{"formula": "Al5As4Sb", "sg": "I-4m2", "xc": "HSE12", "calculated band gap Eg [eV]": 1.98}
{"formula": "rock-salt ZrC", "sg": "Fm-3m", "case": "+3% biaxial strain in the (110) plane", "xc": "MS-PBEl", "calculated band gap Eg [eV]": 0.00}
{"formula": "Sr4SSe3", "sg": "P4/mmm", "xc": "DFT (PBEsol)", "calculated band gap Eg [eV]": 2.04}
{"formula": "AuCu2AsTe4", "sg": "I-42m", "xc": "r2SCAN meta-GGA", "volume per atom [Å³/atom]": 27.7}
{"formula": "Mn2B", "sg": "I4/mcm", "case": "under biaxial strain of +2% in the (100) plane", "xc": "DFT-LDA", "N(E) within ~0.2 eV of EF [states/eV per atom]": 0.891, "strain energy Es [meV per atom]": 13.21, "average in-plane stress (tensile positive) [GPa]": 11.78}
{"formula": "Ra4SO3", "sg": "C2/m", "xc": "r2SCAN meta-GGA", "electron band mass [m_e]": 0.31}
{"formula": "Sr2LaNbO6", "sg": "I4/m", "xc": "MS-B86bl", "energy difference ΔE with respect to the R-3 phase [meV per atom]": 22.65}
{"formula": "Au2Al", "sg": "Cmc21", "xc": "HISS", "calculated band gap Eg [eV]": 0.00, "expt.": "Au2Al (phase not stated): band gap 0 eV (metallic, no gap)"}
{"formula": "NbV3O10", "sg": "Pm", "xc": "r2SCAN+D3(BJ)-ATM", "remark": "doubtful", "electron band mass [m_e]": 1.80}
{"formula": "AgCu2Al", "sg": "Ama2", "xc": "PET-MAD-S 1.6 (machine-learned potential)", "ΔEf [eV atom⁻¹]": -0.07}
{"formula": "MgHfPt2", "sg": "Fm-3m", "xc": "LAK", "N(E) within ~0.2 eV of EF [states/eV per atom]": 0.425, "mean magnitude of the group velocity on the Fermi surface [10⁵ m/s]": 8.887}
{"formula": "CaCd3", "sg": "Pm-3m", "case": "lattice parameters set to CaIn3 values", "xc": "HSE06 hybrid DFT", "calculated band gap Eg [eV]": 0.00}
{"formula": "HfPd3", "sg": "Pm-3m", "xc": "DFT-LDA", "N(E) within ~0.2 eV of EF [states/eV per atom]": 0.285, "mean magnitude of the group velocity on the Fermi surface [10⁵ m/s]": 2.744}
{"formula": "FeRhCoSi", "sg": "F-43m", "case": "+2% [001] uniaxial strain, lateral dimensions fixed", "xc": "r2SCAN meta-GGA", "remark": "without LO-TO splitting", "ω_max(Γ) [cm^-1]": 281}
{"formula": "Pt2AgCu3", "sg": "P4/mmm", "xc": "DFT (PBEsol)", "B0 [GPa]": 190}
{"formula": "Mg2Cd3S5", "sg": "R3m", "case": "under an applied pressure of 2 GPa", "xc": "r2SCAN meta-GGA", "(V − V0)/V0 [%]": -3.069}
{"formula": "TiCo4Ag3", "sg": "I4/mmm", "xc": "DFT-LDA", "N(E) within ~0.2 eV of EF [states/eV per atom]": 1.313, "spin polarisation in the vicinity of the Fermi level [%]": -64.94, "maximum site-projected spin moment [μ_B]": 1.243}
{"formula": "BaPt3", "sg": "R-3m", "case": "-3% uniaxial strain parallel to [11-20]", "xc": "r2SCAN meta-GGA", "cell length c [Å]": 16.31, "theoretical density [g/cm^3]": 12.41, "average distance from each atom to its closest neighbor [Å]": 2.708, "shortest center-to-vertex distance in the Pt coordination polyhedron [Å]": 2.610, "longest Pt–X distance (X = first-shell neighbor) [Å]": 3.004, "mean lateral strain ε_lat [%]": 0.615}
{"formula": "In5N2P2As", "sg": "R3m", "case": "under biaxial strain of +0.8% in the (0001) plane", "xc": "PET-MAD-S 1.6 (machine-learned potential)", "strain energy Es [meV per atom]": 1.177, "average in-plane stress (tensile positive) [GPa]": 1.123}
{"formula": "Mn2FeGa", "sg": "P4/mmm", "xc": "PBEsol+SOC", "total magnetic moment per atom [μB/atom]": 1.40, "expt.": "Mn2FeGa (tetragonal Heusler (D0_22-type), I4/mmm): saturation moment per atom 0.1775 μB (5 K, magnetometry)"}
{"formula": "Mg2Zn3Te5", "sg": "I-4m2", "xc": "HSE06 hybrid DFT", "calculated min. direct gap [eV]": 2.458}
{"formula": "Ga4Al4NAs7", "sg": "R3m", "xc": "r2SCAN meta-GGA", "theoretical density [g/cm^3]": 4.501, "average distance from each atom to its closest neighbor [Å]": 2.350, "a-axis length [Å]": 3.931, "cell length c [Å]": 76.53, "⟨d⟩ from the Ga site to its 4 NNs [Å]": 2.411}
{"formula": "Ga3Al2Bi3Sb2", "sg": "C2", "xc": "r2SCAN meta-GGA", "volume per atom [Å³/atom]": 30.9}
{"formula": "TiNbCo2NiAl", "sg": "C2/m", "xc": "HSE06 hybrid DFT", "calculated band gap Eg [eV]": 0.00}
{"formula": "TiAuAl", "sg": "F-43m", "case": "lattice parameters set to HfAuAl values", "xc": "DFT-LDA", "calculated min. direct gap [eV]": 0.688}
{"formula": "KYTe2", "sg": "R3m", "xc": "PET-OMAD-S (machine-learned potential)", "directionally averaged lattice thermal conductivity κL at 300 K [W/m-K]": 2.208, "phonon thermal conductivity κph in the plane normal to c at 300 K [W/m-K]": 2.658, "lattice thermal conductivity in the c direction at 300 K [W/m-K]": 1.308, "average lattice thermal conductivity of the isotopically pure crystal at 300 K [W/m-K]": 2.233}
{"formula": "YIr2GeP", "sg": "I4mm", "xc": "r2SCAN meta-GGA", "theoretical density [g/cm^3]": 11.61, "average distance from each atom to its closest neighbor [Å]": 2.509, "a-axis length [Å]": 4.040, "cell length c [Å]": 10.12, "⟨d⟩ from the Ir site to its 4 NNs [Å]": 2.427}
{"formula": "Nb4TeSe", "sg": "Imma", "xc": "SCAN+rVV10", "volume per atom [Å³/atom]": 20.6}
{"formula": "Li2AgPSe3S", "sg": "Cm", "xc": "HSE06 hybrid DFT", "remark": "doubtful: it includes the strain energy of another functional's geometry", "excess enthalpy over a mechanical mixture of I-42m Li2AgPS4 and I-42m Li2AgPSe4 [meV per atom]": 1.594}
{"formula": "SnZn3SSe3", "sg": "Pmm2", "xc": "GLLB-SC", "electron band mass [m_e]": 0.30}
{"formula": "BaCN2", "sg": "R-3m", "case": "-0.5% biaxial strain in the (0001) plane", "xc": "GW (G0W0 from r2SCAN)", "calculated min. direct gap [eV]": 5.803}
{"formula": "KTlSeS", "sg": "Ima2", "case": "+2.25% uniaxial strain along [010], other dimensions held", "xc": "r2SCAN meta-GGA", "calculated band gap Eg [eV]": 1.63}